NiGa (P6/mmm, hexagonal); r2SCAN meta-GGA; heat of formation -0.40 eV per atom [experimental value: NiGa (Pm-3m): formation enthalpy -89.81 kJ/mol (powder, 298 K, direct synthesis calorimetry)]
W₂MoO₇F₂ (C2/m, monoclinic); DFT (PBEsol); heat of formation -2.30 eV per atom
MnCo₆As₄ (P6̄m2, hexagonal); r2SCAN meta-GGA; heat of formation -0.13 eV per atom
Ge₂ON₂ (Cmc2₁, orthorhombic); r2SCAN meta-GGA; heat of formation -0.66 eV per atom
BaZnPbSb (I4/mmm, tetragonal); r²SCAN+rVV10; heat of formation -0.59 eV per atom
CsLuSnS₄ (P1̄, triclinic); HSEsol; heat of formation -1.40 eV per atom
Cd₃Si₆As₈ (P4₃32, cubic); r²SCAN+rVV10; heat of formation -0.15 eV per atom
cubic BaFeO3 (Pm-3m); r2SCAN meta-GGA; heat of formation -2.20 eV per atom
Ca₇Si₁₆O₃₉ (R3, rhombohedral); DFT (PBEsol); heat of formation -2.94 eV per atom
Al₃SiS₆ (P6̄, hexagonal); r2SCAN meta-GGA; heat of formation -0.99 eV per atom
NaGdTiMoO6 (P21); r²SCAN+U; heat of formation -2.89 eV per atom
ZnB₄S₇ (C2, monoclinic); r2SCAN meta-GGA; heat of formation -0.48 eV per atom
Lu₂ZnS₄ (P3m1, trigonal); r²SCAN+rVV10; heat of formation -1.92 eV per atom
TlGa₁₃Te₂₀ (R3, rhombohedral); r²SCAN+rVV10; heat of formation -0.34 eV per atom
TaFeB (P6̄2m, hexagonal); r2SCAN meta-GGA; heat of formation -0.56 eV per atom
ordered Sc₀.₁Al₀.₉N (P3m1, trigonal); r2SCAN meta-GGA; heat of formation -1.63 eV per atom
Ti6Fe7 (I4/mmm); r2SCAN meta-GGA; heat of formation -0.20 eV per atom
TlGe₂Te₃ (P3̄1m, trigonal); r²SCAN+rVV10; heat of formation -0.11 eV per atom
SiSe (C2/m); r²SCANh; heat of formation -0.32 eV per atom
ordered Mg₀.₅Cd₀.₅S (R3m, rhombohedral); r²SCANh; heat of formation -1.25 eV per atom
Mg₂AlSbN₄ (I4̄, tetragonal); r2SCAN meta-GGA; heat of formation -0.80 eV per atom
LaYNi2O7 (Imma); r²SCAN+U; heat of formation -2.10 eV per atom
KCaBi (Pnma, orthorhombic); r²SCAN+rVV10; heat of formation -0.87 eV per atom
TlGaAl2S5 (Pna21); r2SCAN meta-GGA; heat of formation -1.05 eV per atom